First-principles data

Formula, Space group, Case, Functional, Result, measured
HfO8Zr3, #21, on the lattice of HfTi3O8, r2SCAN, average distance from each atom to its closest neighbor 1.955 Å; mean Zr-site bond distance (CN = 6) 1.994 Å, -
chalcopyrite magnesium silicon arsenide, -, at 1 GPa, HSE06, calculated energy band gap 1.77 eV, MgSiAs2 (I-42d) at ambient pressure: band gap 1.83 eV
chalcopyrite ZGP, -, +3.6% biaxial strain in the (001) plane, GLLB-SC, calculated energy band gap 1.58 eV, "unstrained ZnGeP2 (I-42d): band gap 2.0 eV (single crystal, absorption edge and electroreflectance)"
Cu2O, Pn-3m, -, HSE06, calculated direct band gap 1.964 eV, band gap 2.1 eV (direct)
Mn2Mo, #139, -, PBEsol, DOS within ~0.2 eV of EF 1.848 states/eV per atom; mean carrier speed at the Fermi energy 2.166 10⁵ m/s; DOS spin polarization near EF 67.28 %; largest atomic spin magnetic moment 1.301 Bohr magnetons, -
Ag3Cd2, #71, -, optB88-vdW, lowest Γ-point phonon frequency excluding acoustic modes (imaginary reported as negative) 55.98 1/cm, -
CNNbTa, #31, -, r2SCAN, electron-phonon resistivity at 300 K 27.3 uOhm cm, -
CaGa6Pd, #123, -, HSE06, lowest Γ-point phonon frequency excluding acoustic modes (imaginary reported as negative) 49.05 1/cm, -
AuLa2Rh3, #166, -, PBEsol+DMFT, maximum long-time d-shell magnetic moment in the paramagnetic phase 0.074 Bohr magnetons; largest instantaneous d-shell magnetic moment 1.227 Bohr magnetons; QP mass enhancement 1.110, -
Al2B, #166, -, BLYP, DOS within ~0.2 eV of EF 0.281 states/eV per atom, -
AgGa3As2Se2, P-4m2, -1.2% biaxial strain in the (110) plane, PBEsol, strain energy per atom 1.684 meV per atom; mean in-plane normal stress in the tension-positive convention -0.999 GPa, -
GdSiO, C2/m, -, MACE-MPA-0 (machine-learned potential), enthalpy of formation -2.21 eV per atom, -